- C8H18ClLiN2O4 (Fdd2, No. 43): r²SCAN+rVV10 (remark: without LO-TO splitting) highest zone-center phonon 3163 cm-1
- BaLaN3Zr (P2_1/m, No. 11): r2SCAN (remark: without LO-TO splitting) highest zone-center phonon 619 cm-1
- B2C6Ca (Fmm2, No. 42): r2SCAN (remark: without LO-TO splitting) highest zone-center phonon 1424 cm-1
- ClDyMoO4 (C2/m, No. 12): r2SCAN (remark: without LO-TO splitting) highest zone-center phonon 970 cm-1
- Ge2LiN3 (Cmc2_1, No. 36): r2SCAN (remark: without LO-TO splitting) highest zone-center phonon 880 cm-1
- AuIrS2 (P6_3/mmc, No. 194): r2SCAN (remark: without LO-TO splitting) highest zone-center phonon 457 cm-1
- Bi4GeSTe6 (P-3m1, No. 164): r²SCAN+rVV10 (remark: without LO-TO splitting) highest zone-center phonon 214 cm-1
- BaGaF5 (P212121): r2SCAN (remark: without LO-TO splitting) highest zone-center phonon 588 cm-1
- raspite (PbWO4) (P21/c): r2SCAN (remark: without LO-TO splitting) highest zone-center phonon 890 cm-1 [measured: highest zone-centre phonon = 870 cm⁻¹ (Raman spectroscopy)]
- potassium orthotungstate (C2/m, No. 12): r2SCAN (remark: without LO-TO splitting) highest zone-center phonon 942 cm-1 [measured: highest zone-centre phonon = 927 cm⁻¹ (powder, Raman spectroscopy)]
- NaO5V2 (Pmmn, No. 59): r²SCAN+U (remark: has imaginary modes; without LO-TO splitting) highest zone-center phonon 1008 cm-1 [measured: highest zone-centre phonon = 970 cm⁻¹ (alpha' high-temperature orthorhombic, single crystal, 300 K, polarized Raman scattering)]
- AgBGeO4 (I-4, No. 82): r2SCAN (remark: without LO-TO splitting) highest zone-center phonon 960 cm-1
- MgMnO10Si4 (P4/ncc, No. 130): r²SCAN+U (remark: has imaginary modes; without LO-TO splitting) highest zone-center phonon 1293 cm-1
- AlGa7O12 (P-1, No. 2): r2SCAN (remark: without LO-TO splitting) highest zone-center phonon 773 cm-1
- neodymium copper oxide (Cmce, No. 64): r2SCAN (remark: without LO-TO splitting) highest zone-center phonon 689 cm-1 [measured: Nd2CuO4 (tetragonal T' structure, I4/mmm): highest zone-centre phonon = 511 cm⁻¹ (single crystal, infrared reflectivity)]
- AgTaO2(SeO3) (Pbcm): r2SCAN (remark: has imaginary modes; without LO-TO splitting) highest zone-center phonon 1020 cm-1
- H4NO4Tc (I4_1/a, No. 88): r²SCAN+rVV10 (remark: without LO-TO splitting) highest zone-center phonon 3371 cm-1
- filled skutterudite LaRu4As12 (Im-3): r2SCAN (remark: without LO-TO splitting) highest zone-center phonon 260 cm-1
- BaO6Sr2W (P2_1/c, No. 14): r2SCAN (remark: has imaginary modes; without LO-TO splitting) highest zone-center phonon 785 cm-1
- MgNiO4Sn (Imma, No. 74): r²SCAN+U (remark: without LO-TO splitting) highest zone-center phonon 657 cm-1
- Ba2Se4Ti (I4/mmm, No. 139): r²SCAN+rVV10 (remark: has imaginary modes; without LO-TO splitting) highest zone-center phonon 217 cm-1
- C5H8ClN3 (C2/m, No. 12): r²SCAN+rVV10 (remark: without LO-TO splitting) highest zone-center phonon 3588 cm-1
- BiCuS4Sn (Imma, No. 74): r2SCAN (remark: without LO-TO splitting) highest zone-center phonon 331 cm-1
- cubic trisodium antimonide (Fm-3m, No. 225): r²SCAN+rVV10 (remark: without LO-TO splitting) highest zone-center phonon 172 cm-1